DFT results

ZrV6P4 (space group P-6m2) was studied in the RPA on formation and cohesion (on r2SCAN's orbitals) (remark: from hcp Zr), where its compound formation energy from RPA total energies equals -0.88 eV atom⁻¹.
Within DFT-r2SCAN, FeCo6 (space group R-3) is found to have a bulk elastic modulus of 209 GPa.
MgHgCd2S4 (space group I-42m) was studied in r2SCAN+rVV10, where its volume per atom equals 24.5 Å³ per atom.
Cs2SiI6 (space group Fm-3m) was studied in r2SCAN+rVV10, where its volume per atom equals 40.7 Å³ per atom.
Within G0W0 with the Bethe-Salpeter equation (from r2SCAN), CaMgGeO4 (space group Pnma) is found to have a calculated optical gap E_opt from G_0W_0 plus the Bethe-Salpeter equation of 6.10 eV, a lowest direct exciton energy (G0W0+BSE) of 6.12 eV and a calculated excitonic binding energy entering the optical bandgap of 0.68 eV.
Within DFT-r2SCAN, Cs2LiBiF6 (space group Fm-3m) is found to have a total magnetic moment per atom of 0.00 Bohr magnetons per atom.
Within DFT-r2SCAN, Ti6PtGa(201) surface (space group Pm-3) is found to have a surface energy γ of 2.11 J/m^2.
RbEr2Cu3Se5 (space group Cmcm) was studied in r2SCAN+rVV10, where its volume per atom equals 22.2 Å³ per atom. When it is measured, the volume is 22.87 Å³/atom (diffraction).
AcAlO3 (space group Pm-3m) was studied in HSEsol, where its volume per atom equals 11.2 Å³ per atom.
Fe2MnAl (space group I4/mmm) was studied in DFT-r2SCAN (remark: not an altermagnet), where its current spin polarization P (maximized over direction) equals 0.00 %, its max. AM spin splitting equals 0.00 eV and its avg. altermagnetic splitting ΔE_avg equals 0.000 eV.
CrZrN2 (space group Pnma) was studied in PBEsol+DMFT at 600 K, where its magnetic-ion share of the DMFT DOS at the gap edge where that share is smaller (0 if gapless or if a wide band sets the gap) equals 0.00 %.
Within r2SCAN+rVV10, Zn2Sn2SbAs3 (space group C2) is found to have a ΔEf of -0.19 eV atom⁻¹.